DFT results

HSE06 hybrid DFT predicts that Ga$_2$Ge$_2$O$_7$ [P2$_1$/c, no. 14] has a theoretical E$_g$^dir of 4.52 eV.
HSEsol gives BiGa2S4 [P4/nnc] a theoretical E$_g$^dir of 3.38 eV, a theoretical band gap with SOC of 2.40 eV, a crystal density of 4.72 g/cc and an energy above the convex hull of competing phases of -30 meV/atom.
HSE06 hybrid DFT gives beta-potassium borohydride a theoretical E$_g$^dir of 7.41 eV.
HSE06 hybrid DFT predicts that CuZn2GaTe4 [I-42m] has a theoretical E$_g$^dir of 1.70 eV and a theoretical band gap with SOC of 1.44 eV.
HSE06 hybrid DFT predicts that ZnHg$_2$MgS$_4$ [I$\bar{4}$, no. 82] has a theoretical E$_g$^dir of 1.98 eV.
r2SCANh predicts that Ge$_3$P$_4$ [P$\bar{4}$3m, no. 215] has a theoretical E$_g$^dir of 0.90 eV, a theoretical band gap with SOC of 0.86 eV, a crystal density of 3.99 g/cc and an energy above the convex hull of competing phases of 49 meV/atom.
HSE06 hybrid DFT predicts that ZrOTe [P4/nmm] has a theoretical E$_g$^dir of 1.50 eV.
HSE06 hybrid DFT predicts that SnMgNa$_2$S$_4$ [P2/m, no. 10] has a theoretical E$_g$^dir of 1.87 eV.
HSE06 hybrid DFT predicts that CBTS [P3$_1$21, no. 152] has a theoretical E$_g$^dir of 1.61 eV. Measurements on BaCu2SnS4 (P3121) find a band gap of 1.88 eV (UV-vis diffuse reflectance).
HSE06 hybrid DFT gives SnTi$_3$O$_8$ [P2, no. 3] a theoretical E$_g$^dir of 4.20 eV.
HSE06 hybrid DFT predicts that Y2GeO5 [C2/c] has a theoretical E$_g$^dir of 5.87 eV, a theoretical band gap with SOC of 5.87 eV, a crystal density of 4.82 g/cc and an energy above the convex hull of competing phases of -14 meV/atom. Experiment gives Y2GeO5 (phase not stated) a density of 4.83 g/cm³.
HSE06 hybrid DFT predicts that Ag2GeSeS2 [Cc] has a theoretical E$_g$^dir of 1.55 eV.